Computed values

With HSE06, we obtain for InGa3TiSb5 in R3m, No. 160 (at the lattice parameters of InGa3AlSb5) (remark: doubtful: the run may have ended in a false, metastable or unconverged electronic or spin state) a calculated band gap of 0.00 eV.
With r2SCAN, we obtain for Ba3SrTaNbO9 in P3m1 a cell volume per atom of 15.6 Å³/atom.
With HSE06, we obtain for ZrCoZn in Cmcm, No. 63 (+1.6% axial strain along [001] at fixed cross-section) a density of electronic states g(E) within roughly 0.2 eV on either side of the Fermi level of 0.423 states/eV per atom, an energy difference ΔE with respect to the unstrained lattice of 2.668 meV atom⁻¹ and a uniaxial stress σ (positive in tension) of 3.508 GPa.
Calculations on Pb2GeSn in R-3m with r²SCAN+SOC yield a density of electronic states g(E) within roughly 0.2 eV on either side of the Fermi level of 0.154 states/eV per atom.
Calculations on Hf3P4 in I-43d, No. 220 with PBEsol yield a density of electronic states g(E) within roughly 0.4 eV on either side of the Fermi level of 0.200 states/eV per atom, an isotropic shear modulus μ (Hill approximation) of 87.31 GPa, a Hill Young's modulus E_H of 218.8 GPa, a C11 of 270.8 GPa, a C12 of 86.14 GPa and a C44 of 84.12 GPa.
Calculations on HfTa2Pt2S10 in C2/m, No. 12 with r²SCAN+D3(BJ) yield a density of electronic states g(E) within roughly 0.4 eV on either side of the Fermi level of 0.291 states/eV per atom.
Calculations on SrCaAg3In in Cm with GAM yield a cell volume per atom of 28.3 Å³/atom.
Calculations on Al2Ga4PAs5 in Pmm2 with TASK yield a hole conductivity effective mass (directional harmonic mean) of 0.219 m0.
With PBEsol, we obtain for CuBS2 in I-42d a cell length a of 4.946 angstrom, a lattice parameter c of 9.012 angstrom, a mass density of 4.172 g/cm3 and a mean nearest-neighbour (NN) spacing of 2.014 angstrom. Measurements on it find a = 5.044, c = 8.947 Å (powder X-ray diffraction).
Calculations on In7Pb2 in P-31m, No. 162 with LDA yield a cell volume per atom of 25.8 Å³/atom.
Calculations on Zn3MoO6 in R-3, No. 148 with r²SCAN+rVV10 yield a hole conductivity effective mass (directional harmonic mean) of 2.542 m0.
With MS-PBEl, we obtain for HfV2Ga4 in I4/mmm, No. 139 a heat of formation of -0.43 eV/atom.
With PBEsol+SOC, we obtain for Sn4Ge3Pb3 in R3m, No. 160 (remark: doubtful: it includes the strain energy of another functional's geometry) a heat of formation of 0.17 eV/atom.
Calculations on TiAuAl in F-43m with LDA yield a CBM effective mass of 0.61 m0.
With HSE06, we obtain for Li2CdSnBr6 in R3, No. 146 (under biaxial strain of -0.75% in the (10-10) plane) a lattice parameter c of 19.21 angstrom, a mass density of 4.343 g/cm3, a mean nearest-neighbour (NN) spacing of 2.728 angstrom, a d_min(Cd–first shell) of 2.755 angstrom, a distance from Cd to its farthest first-shell neighbor of 2.845 angstrom and an out-of-plane strain normal to (10-10) of 0.734 %.
With optB88-vdW, we obtain for In2PtAg in P4/mmm, No. 123 a cell volume per atom of 19.6 Å³/atom.
With GFN1-xTB (tight binding), we obtain for Al6P5As in P-4m2, No. 115 (remark: without LO-TO splitting) a highest-frequency Γ mode without LO–TO splitting of 426 1/cm.
With PBEsol+DMFT, we obtain for Na2MnSnS4 in I-4 a maximum long-time d-shell magnetic moment in the paramagnetic phase of 4.771 μ_B and a largest instantaneous d-shell moment m_inst of 4.795 μ_B.
With r²SCAN+D3(BJ)-ATM, we obtain for LaSbO4 in I41/a (remark: doubtful) a hole conductivity effective mass (directional harmonic mean) of 4.011 m0.
With LDA, we obtain for PbSnSe2 in P4/mmm (+0.8% biaxial strain in the (001) plane) (remark: without LO-TO splitting) a highest-frequency Γ mode without LO–TO splitting of 107 1/cm.
Calculations on HfTi2Pt4Bi4 in I-42m with PBEsol (remark: doubtful) yield a static relative permittivity of 29.5.
Calculations on Pd3Cd in Pm-3m with rev-vdW-DF2 yield a density of electronic states g(E) within roughly 0.2 eV on either side of the Fermi level of 0.993 states/eV per atom.
With PBEsol, we obtain for PbSi2CGe2 in Imm2 (on the lattice of SnSi2CGe2) a lowest zone-center optical phonon frequency (negative if imaginary) of 35.36 1/cm.
Calculations on B8 barium monoxide (under biaxial strain of -1% in the (10-10) plane) with r2SCAN yield an energy difference ΔE with respect to the unstrained lattice of 1.946 meV atom⁻¹ and an average in-plane stress (σ_xx + σ_yy)/2 (tensile > 0) of -1.359 GPa.
Calculations on Mg4NiRh in Cmmm (-1% biaxial strain in the (010) plane) with r2SCAN yield a distance from Rh to its farthest first-shell neighbor of 2.646 angstrom and an out-of-plane strain normal to (010) of 0.653 %.
Calculations on SrSnWO6 in P312, No. 149 with PET-OMat-S (machine-learned potential) yield a lowest zone-center optical phonon frequency (negative if imaginary) of 92.15 1/cm.
Calculations on RuPdNi2 in P4/mmm (on the lattice of MnPdNi2) with r²SCAN+rVV10 (remark: doubtful: the cells may be in different spin or electronic states, so their differences needn't come from the stated change) yield a density of electronic states g(E) within roughly 0.2 eV on either side of the Fermi level of 0.995 states/eV per atom and a mean Fermi velocity ⟨v_F⟩ of 3.030 10⁵ m/s.
With r2SCAN, we obtain for LiZnAs (lithium zinc arsenide) in P6_3/mmc, No. 194 a mass density of 4.483 g/cm3, a mean nearest-neighbour (NN) spacing of 2.590 angstrom, a cell length a of 4.116 angstrom, a lattice parameter c of 7.436 angstrom and an average nearest-neighbor distance at the 12-coordinate Li site of 3.017 angstrom. Experiment gives LiZnAs (zincblende, F-43m) a density of 4.58 g/cm³.
Calculations on ScZrTaO6 in P4_2nm, No. 102 with PBEsol yield a calculated band gap of 3.32 eV.
With r2SCAN, we obtain for MoAu5 in Cmmm (remark: not the ground state) a mass density of 17.00 g/cm3, a mean nearest-neighbour (NN) spacing of 2.845 angstrom, a cell length a of 4.286 angstrom, a length of lattice vector b of 12.15 angstrom, a lattice parameter c of 4.054 angstrom and an average nearest-neighbor distance at the 12-coordinate Au site of 2.924 angstrom.
With Stillinger-Weber (force field), we obtain for Zn5HgS2Te4 in P3m1, No. 156 (remark: without LO-TO splitting) a highest-frequency Γ mode without LO–TO splitting of 449 1/cm.
With PBEsol, we obtain for TaRhSn in F-43m (+3% biaxial strain in the (001) plane) a calculated band gap of 0.84 eV.